First-principles data

When SrRuGe3(11-20) in P63/mmc, No. 194 (6.1 Å thick) is calculated with r2SCAN meta-GGA, the N(E) within ~0.4 eV of E_F is 0.364 states/eV per atom.
Experimentally, BaSi7P10 (P1) has a = 6.154, b = 8.042, c = 8.14 Å (single crystal, single-crystal X-ray diffraction, on the paper's own axes). We ran r2SCAN meta-GGA on BaSi7P10 in P1 and found that its cell parameter a is 6.211 Å, its unit-cell edge length b is 8.148 Å and its length of lattice vector c is 8.196 Å.
We ran TM on a Ga_In^{×} center (site 5 of 5) in In5GaP3As3 in Pm, No. 6 (24-atom supercell, referenced to the pure elements) (remark: doubtful: it includes the strain energy of another functional's geometry) and found that its ΔE_f is -0.03 eV.
When the (100) surface of Hg3STe2 in Cmc21 (6.7 Å film) is calculated with HSE06 hybrid DFT (remark: doubtful: it includes the strain energy of another functional's geometry), the surface energy per unit area is 0.11 J/m².